DFT results

## Sc4ZrO [C2/c]
LDA results
computed energy gap: 0.00 eV

## Cd5ZnS2Te4 [Cm], -1.5% biaxial strain in the (001) plane
PBEsol results
computed energy gap: 0.45 eV

## CsVAs2Se7 [C2], on the lattice of CsVAs2S7
PBEsol results
computed energy gap: 0.00 eV

## LuAgCuAl [F-43m]
HSE06 results
computed energy gap: 0.00 eV

## NbRh4Al5 [P4/mmm]
HSE06 results
computed energy gap: 0.00 eV

## HfFeH [Pmma]
HSE06 results
computed energy gap: 0.00 eV

## Cs2NiF5 [P4/mmm]
HSE06 results
computed energy gap: 3.69 eV

## α-PbO2-type tin(IV) oxide, -4.5% biaxial strain in the (100) plane, other dimensions held
PBEsol results
computed energy gap: 2.04 eV
lab value: SnO2 (Pbcn): band gap 3.74 eV (film, optical transmission)

## LaCuO3 [Pm-3m]
GW (G₀W₀@PBEsol) results
computed energy gap: 0.00 eV

## Pb2Mg2S3Se [R3m]
PBEsol results
computed energy gap: 0.69 eV

## CsKI2O6 [Pm], +0.75% biaxial strain in the (001) plane
HSE06 results
computed energy gap: 4.29 eV

## BaYMn4P4 [P4/mmm], at 3 GPa
PBEsol results
computed energy gap: 0.00 eV

## BaSrAu2S2F2 [P4mm]
HSE06 results
computed energy gap: 1.45 eV

## scandium digermanide [Cmcm], +2.25% shear strain between [100] and [001]
HSE06 results
computed energy gap: 0.00 eV
lab value: unstrained ScGe2 (Cmcm): band gap 0 eV (a metal, no gap)

## SrPb2Sb2 [R-3m]
HSE12s results
computed energy gap: 0.00 eV

## Zr2CrWTa4C8 [P-1], +1.5% biaxial strain in the (001) plane
OFR2 results
computed energy gap: 0.00 eV

## Cu2Cr3NbS8 [R-3m]
r²SCAN+rVV10 results
computed energy gap: 0.00 eV

## Ga3Se2S [P3m1], +1.5% biaxial strain in the (0001) plane, other dimensions held
HSE06+D3 results
computed energy gap: 1.66 eV

## Zr3Pd4In2 [P-3m1], at 6 GPa
HISS results
computed energy gap: 0.00 eV

## Nb2V3Fe [R-3m], -1.6% biaxial strain in the (0001) plane
SCAN+rVV10 results
computed energy gap: 0.00 eV

## C10H10Cl2HgN6O2 [P-1], at 1.5 GPa
DD-RSH-CAM results
computed energy gap: 5.13 eV

## PbTaNbV2O11 [R3m]
HSE06 results
computed energy gap: 3.85 eV

## GeSn2 [P-3m1]
HSE06 results
computed energy gap: 0.00 eV

## Li6PO5I [F-43m]
DD-PBE0 results
computed energy gap: 8.21 eV